Ti4TaB6 in Amm2 was studied in r2SCAN, where its magnetic moment per atom equals 0.00 μ_B/atom.
Within r2SCAN, tetragonal Al₂Co₃Fe in P4/mmm, #123 is found to have a magnetic moment per atom of 0.87 μ_B/atom.
tetragonal Cl₄Li₂Sr in I-42d, #122 was studied in r2SCAN, where its magnetic moment per atom equals 0.00 μ_B/atom.
orthorhombic O₄Ti₂V in Fdd2, #43 was studied in HSEsol, where its magnetic moment per atom equals 0.14 μ_B/atom.
Within PBEsol, orthorhombic Co₂GaLa in Pmma, #51 (remark: the magnetic order is undecided) is found to have a magnetic moment per atom of 0.35 μ_B/atom.
Within r²SCAN+rVV10, tetragonal La₂SbTe₃ in P4/nmm, #129 is found to have a magnetic moment per atom of 0.00 μ_B/atom.
monoclinic CrO₇P₂ in P2₁, #4 was studied in HSE06, where its magnetic moment per atom equals 0.20 μ_B/atom.
Ba2Ir3O8 in P-1 was studied in r2SCAN, where its magnetic moment per atom equals 0.23 μ_B/atom.
Within r²SCAN+U, orthorhombic BiMn₂O₆P in Pnma, #62 is found to have a magnetic moment per atom of 0.00 μ_B/atom.
Within r2SCAN, orthorhombic O₁₀Sn₃Ti₂ in Cmm2, #35 is found to have a magnetic moment per atom of 0.00 μ_B/atom.
Within r²SCAN+rVV10, cubic LiPZn in F-43m, #216 is found to have a magnetic moment per atom of 0.00 μ_B/atom.
scheelite-type BaMoO₄ was studied in r2SCAN, where its magnetic moment per atom equals 0.00 μ_B/atom.
cubic AlCuLi₂ in F-43m, #216 was studied in r2SCAN, where its magnetic moment per atom equals 0.00 μ_B/atom.
Within r2SCAN, hexagonal BCSc in P6₃/mmc, #194 is found to have a magnetic moment per atom of 0.00 μ_B/atom.
tetragonal Ga₅Mn₂ in P4/mbm, #127 was studied in r2SCAN (remark: the magnetic order is undecided), where its magnetic moment per atom equals 0.73 μ_B/atom. Experiment gives it a saturation moment per atom of 0.3871 μB (magnetisation measurement).
Within r2SCAN, Ca3AlN3 in P21/c is found to have a magnetic moment per atom of 0.00 μ_B/atom.
trigonal Fe₄K₂O₇ in P-31m, #162 was studied in r²SCAN+U, where its magnetic moment per atom equals 0.00 μ_B/atom.
Within r²SCAN+rVV10, tetragonal Be₂STe in I-42d, #122 is found to have a magnetic moment per atom of 0.00 μ_B/atom.
tetragonal Ga₂PSb in I-42d, #122 was studied in r2SCAN, where its magnetic moment per atom equals 0.00 μ_B/atom.
hexagonal Sn₆V₆Y in P6/mmm, #191 was studied in r2SCAN, where its magnetic moment per atom equals 0.00 μ_B/atom.
rhombohedral Co₃Ta in R-3m, #166 was studied in r2SCAN, where its magnetic moment per atom equals 0.47 μ_B/atom.
triclinic In₄O₁₂Pb₃ in P-1, #2 was studied in r²SCAN+rVV10, where its magnetic moment per atom equals 0.00 μ_B/atom.
triclinic Ag₄F₇Li in P1, #1 was studied in r2SCAN, where its magnetic moment per atom equals 0.00 μ_B/atom.
orthorhombic Ru₅Si₃Zr₂ in Cmc2₁, #36 was studied in r2SCAN, where its magnetic moment per atom equals 0.00 μ_B/atom.
Within r²SCAN+U, cubic BaF2 in Fm-3m is found to have a magnetic moment per atom of 0.00 μ_B/atom.
Within r2SCAN, tetragonal AlCo₂ in P4/mmm, #123 is found to have a magnetic moment per atom of 0.83 μ_B/atom.
Within r2SCAN, BaSi in Cmcm is found to have a magnetic moment per atom of 0.00 μ_B/atom.
Within r²SCAN+U, Bi2FeGaO6 in P1 is found to have a magnetic moment per atom of 0.00 μ_B/atom.
LiHg2GaS4 in I-42m was studied in r²SCAN+rVV10, where its magnetic moment per atom equals 0.00 μ_B/atom.
Within r2SCAN, rhombohedral Gd₃O₆Y in R-3, #148 is found to have a magnetic moment per atom of 0.00 μ_B/atom.
Within r²SCAN+rVV10, monoclinic MgTe₃Zn₂ in Cc, #9 is found to have a magnetic moment per atom of 0.00 μ_B/atom.
rhombohedral Fe₅Ge₂ in R-3m, #166 was studied in r²SCAN+rVV10, where its magnetic moment per atom equals 1.74 μ_B/atom.